Within PBE+D3(BJ), BiSbS3 [#12] is found to have a lattice constant a of 14.21 Å, a lattice constant b of 3.841 Å, a lattice constant c of 8.825 Å, a density of 5.896 g/cm³, a mean distance to the nearest neighbour of 2.569 Å and a β of the conventional cell of 93.62 °. TiGeO4 [#30] was studied in PBE, where its lattice constant a equals 4.892 Å, its lattice constant b equals 4.518 Å and its lattice constant c equals 5.447 Å. TiNiSi2 [Pmmm] was studied in PBEsol, where its lattice constant a equals 3.500 Å, its lattice constant b equals 3.750 Å and its lattice constant c equals 3.788 Å. N-site O (next to 3 Sn and 1 Zn) in zinc tin nitride [#160] (1/14 substitution) was studied in r2SCAN, where its lattice constant a equals 3.410 Å, its lattice constant c equals 16.42 Å, its mean distance from the doped site to its 4 nearest neighbours equals 2.188 Å and its change in volume per atom equals 1.093 %. Nb substituting for Ta in LaAgTa2O7 [I-4m2] (1 in 8) was studied in PBEsol, where its lattice constant a equals 3.880 Å, its lattice constant c equals 21.18 Å, its mean distance from the doped site to its 6 nearest neighbours equals 2.001 Å and its change in volume per atom equals -0.027 %. Within PBE, a nanosheet of B2PN is found to have a lattice constant a of 2.897 Å, a mean distance to the nearest neighbour of 1.564 Å, a height between the outermost atoms of 0.000 Å, a mean distance from N to its 3 nearest neighbours of 1.523 Å and a mean distance from P to its 3 nearest neighbours of 1.812 Å. Ti-site vanadium (site 1 of 3) in TaTi3Si3Ge [#25] (1/12 substitution) was studied in r2SCAN, where its lattice constant a equals 3.568 Å, its lattice constant b equals 4.494 Å, its lattice constant c equals 7.510 Å, its mean distance from the doped site to its 12 nearest neighbours equals 2.774 Å and its change in volume per atom equals -0.635 %. marcasite-type ruthenium diarsenide [#58] was studied in PBE, where its lattice constant a equals 5.486 Å, its lattice constant b equals 6.241 Å, its lattice constant c equals 3.009 Å, its density equals 8.089 g/cm³, its mean distance to the nearest neighbour equals 2.464 Å and its shortest distance between two atoms equals 2.464 Å. Experimentally, it has a = 5.41, b = 6.17 Å (on the paper's own axes) and a density of 8.364 g/cm³ (loellingite, 298 K). Within PBEsol, Ti3Hf2C2N3 [#8] is found to have a lattice constant a of 10.24 Å, a lattice constant b of 3.091 Å, a lattice constant c of 7.582 Å and a β of the conventional cell of 119.1 °. Sb2S3 [R-3m] was studied in PBE+D3(BJ), where its lattice constant a equals 3.880 Å and its lattice constant c equals 27.16 Å. Within PBE, Li-site Hg in lithium gallium telluride [#160] (25% Hg doping) is found to have a lattice constant a of 4.504 Å, a mean distance from the doped site to its 4 nearest neighbours of 2.887 Å and a change in volume per atom of 4.348 %. Within PBEsol, PtNiGeSi [Pmn21] is found to have a lattice constant a of 3.536 Å, a lattice constant b of 5.437 Å, a lattice constant c of 5.886 Å, a density of 10.40 g/cm³, a mean distance to the nearest neighbour of 2.369 Å and a shortest distance between two atoms of 2.334 Å. Within PBE, ordered InSb0.5As0.5 [#115] is found to have a lattice constant a of 4.542 Å, a lattice constant c of 12.79 Å, a density of 5.368 g/cm³, a mean distance to the nearest neighbour of 2.762 Å and a shortest distance between two atoms of 2.714 Å. S-site P in ordered ZnSe0.5S0.5 [#115] (1/8 substitution) was studied in r2SCAN, where its lattice constant a equals 3.908 Å, its lattice constant c equals 5.523 Å, its mean distance from the doped site to its 4 nearest neighbours equals 2.304 Å and its change in volume per atom equals 0.014 %. K-site Sr in K2CaC2O6 [#166] (12.5% Sr doping) was studied in r2SCAN, where its lattice constant a equals 5.354 Å, its lattice constant c equals 18.19 Å, its mean distance from the doped site to its 9 nearest neighbours equals 2.717 Å and its change in volume per atom equals -0.314 %. Within r2SCAN, ScIn3O6 [#146] is found to have a lattice constant a of 5.472 Å and a lattice constant c of 14.55 Å. Within PBEsol, In-site Cd in ordered CuGa0.5In0.5O2 [#164] (1/4 substitution) is found to have a lattice constant a of 3.136 Å, a lattice constant c of 11.57 Å, a mean distance from the doped site to its 6 nearest neighbours of 2.231 Å and a change in volume per atom of 0.217 %. Within PBEsol, LiPd4AgAl2 [#166] is found to have a lattice constant a of 4.280 Å and a lattice constant c of 21.26 Å. Within PBEsol, HgGeSe2 [#31] is found to have a lattice constant a of 3.921 Å, a lattice constant b of 4.520 Å, a lattice constant c of 10.55 Å, a density of 7.654 g/cm³, a mean distance to the nearest neighbour of 2.492 Å and a shortest distance between two atoms of 2.426 Å. Within PBE, Mg-site Ag in magnesium metasilicate [#12] (1/6 substitution) is found to have a lattice constant a of 10.93 Å, a lattice constant b of 2.825 Å, a lattice constant c of 6.472 Å, a mean distance from the doped site to its 6 nearest neighbours of 2.267 Å and a change in volume per atom of 2.980 %. Within PBEsol, IrBi2 [#14] is found to have a lattice constant a of 6.901 Å, a lattice constant b of 6.807 Å, a lattice constant c of 6.997 Å, a density of 13.75 g/cm³, a mean distance to the nearest neighbour of 2.713 Å and a β of the conventional cell of 116.3 °. Experimentally, IrBi2 (P21/c) has a = 6.901, b = 6.788, c = 6.962 Å (powder, cell quoted from ICSD 424397, on the paper's own axes). C-site P (site 2 of 5) in CsBC7 [#38] (14.3% P doping) was studied in PBEsol (remark: doubtful), where its lattice constant a equals 5.999 Å. In3PAs2 [#156] was studied in PBEsol, where its lattice constant a equals 4.254 Å, its lattice constant c equals 10.43 Å, its density equals 5.337 g/cm³, its mean distance to the nearest neighbour equals 2.589 Å and its shortest distance between two atoms equals 2.548 Å. Within PBE, In-site Mg in ordered In0.5Ga0.5P0.5As0.5 [#160] (1/7 substitution) is found to have a lattice constant a of 4.122 Å, a lattice constant c of 20.36 Å, a mean distance from the doped site to its 4 nearest neighbours of 2.540 Å and a change in volume per atom of -0.535 %.